First-principles data

| Crystal | Space group | Case | experiment | Theory | Remark | Volume [Å³ per atom] |
|---|---|---|---|---|---|---|
| hcp gold | - | initial structure: hcp | volume 17.77 Å³/atom (diffraction) | GAM | - | 18.9 |
| Co1 O6 Pt3 | Cmmm, orthorhombic | pressurized to 8 GPa | - | vdW-DF2 | not the ground state | 11.8 |
| Cl4 K1 Rb1 Tl2 | P2/m, monoclinic | - | - | r²SCAN | - | 33.5 |
| Al3 As2 In1 N2 | P3m1, trigonal | - | - | rev-vdW-DF2 | - | 17.8 |
| Ni1 S4 Zr2 | Cm, monoclinic | - | - | r²SCAN | - | 19.4 |
| Nb1 Se4 Zr1 | I-4m2, tetragonal | under uniaxial strain of -1.5% in the [001] direction | - | PET-OMAD-S (machine-learned potential) | - | 22.5 |
| As6 Cd1 Ge3 Mg1 Zn1 | P1, triclinic | - | - | PET-OMat-S (machine-learned potential) | - | 25.2 |
| Mn4 Ru1 Ta1 | F-43m, cubic | - | - | PBEsol | - | 12.0 |